| Crystal | Space group | measured | Functional | Remark | Result |
|---|---|---|---|---|---|
| Pb2VO2(SeO3)2Cl | P2_1 | a = 8.333, b = 5.317, c = 10.71 Å (single crystal, 293 K, single-crystal X-ray diffraction, on the paper's own axes) | LAK | - | cell parameter a 8.481 Å; b-axis length 5.350 Å; cell parameter along the c axis 10.853 Å; β 111.99 ° |
| PbTaSe2 | P-6m2 | a = 3.45, c = 9.35 Å (alpha phase, hexagonal, X-ray diffraction) | r2SCAN+D4 | - | cell parameter a 3.454 Å; cell parameter along the c axis 9.379 Å |
| B2 ZrIr | - | a = 3.318 Å (B2) | PBE+D3 | - | cell parameter a 3.272 Å |
| Ni3S4 | Fd-3m | a = 9.48 Å | GGA-PBEsol | - | cell parameter a 9.307 Å |
| Ag7PbP3S12 | P2_1/c | - | BEEF-vdW | it relaxed far from the starting structure | cell parameter a 11.148 Å; b-axis length 10.156 Å; cell parameter along the c axis 21.935 Å; β 119.29 ° |
| ZnAl2O4 spinel | Fd-3m | a = 8.088 Å (spinel, 298 K) | r2SCAN+rVV10 | - | cell parameter a 8.062 Å |
| CdI2-type CoBr2 | - | a = 3.728 Å (CdI2 type) | PBE+U | - | cell parameter a 3.804 Å; cell parameter along the c axis 7.127 Å |
| RbSb | P2_12_12_1 | a = 7.315, b = 7.197, c = 12.815 Å (on the paper's own axes) | GGA-PBEsol | - | cell parameter a 7.199 Å; b-axis length 7.298 Å; cell parameter along the c axis 12.740 Å |
| body-centered cubic Mo | - | a = 3.147 Å (body-centred cubic) | revPBE | - | cell parameter a 3.171 Å |
| tetragonal CsAuCl3 perovskite | I4/mmm | a = 7.49, c = 10.87 Å (tetragonal perovskite superlattice) | SCAN | - | cell parameter a 7.456 Å; cell parameter along the c axis 10.899 Å |
| hexagonal close-packed Zr | - | a = 3.22, c = 5.123 Å (hcp) | GGA-PBE | - | cell parameter a 3.232 Å; cell parameter along the c axis 5.172 Å |
| C49 ZrSi2 | - | a = 3.706, b = 14.735, c = 3.672 Å (diffraction, on the paper's own axes) | DFT-LDA | - | cell parameter a 3.649 Å; b-axis length 14.495 Å; cell parameter along the c axis 3.634 Å |
| NbRh3 | Pm-3m | a = 3.857 Å (diffraction) | HSE | - | cell parameter a 3.844 Å |
| BaY2CuO5 | Pnma | a = 12.179, b = 5.659, c = 7.132 Å (293 K, diffraction, on the paper's own axes) | PBE0 | - | cell parameter a 12.139 Å; b-axis length 5.648 Å; cell parameter along the c axis 7.155 Å |
| Na2SiO3 | Cmc21 | a = 10.43, b = 6.02, c = 4.81 Å (diffraction, on the paper's own axes) | GGA-PBEsol | - | cell parameter a 10.532 Å; b-axis length 6.093 Å; cell parameter along the c axis 4.817 Å |
| GdB6 | Pm-3m | a = 4.106 Å (CaB6 type) | r²SCAN | - | cell parameter a 4.100 Å |
| Th2S3 | Pnma | a = 10.99, b = 3.96, c = 10.85 Å (diffraction, on the paper's own axes) | HSE | - | cell parameter a 10.811 Å; b-axis length 3.917 Å; cell parameter along the c axis 10.924 Å |
| Tl3VS4 | I-43m | a = 7.504 Å (diffraction) | optB88-vdW | - | cell parameter a 7.589 Å |
| TbPO4 | I4_1/amd | a = 6.941, c = 6.07 Å (zircon) | optB88-vdW | - | cell parameter a 6.943 Å; cell parameter along the c axis 6.089 Å |
| CsTmZnTe3 | Cmcm | a = 4.347, b = 16.712, c = 11.516 Å (153 K, diffraction, on the paper's own axes) | revPBE | - | cell parameter a 4.465 Å; b-axis length 17.811 Å; cell parameter along the c axis 11.787 Å |
| c-Zr3N4 | - | a = 6.74 Å (powder) | r2SCAN0 | - | cell parameter a 6.747 Å |
| wurtzite AlN | P63mc | a = 3.112, c = 4.982 Å (300 K) | B3LYP | - | cell parameter a 3.116 Å; cell parameter along the c axis 5.001 Å |
| BaHgSe2 | Pmc21 | a = 4.358, b = 14.881, c = 7.59 Å (153 K, diffraction, on the paper's own axes) | BLYP | - | cell parameter a 4.532 Å; b-axis length 15.580 Å; cell parameter along the c axis 7.914 Å |
| cubic Laves phase PrPt2 | - | a = 7.709 Å | PBE+D3 | - | cell parameter a 7.750 Å |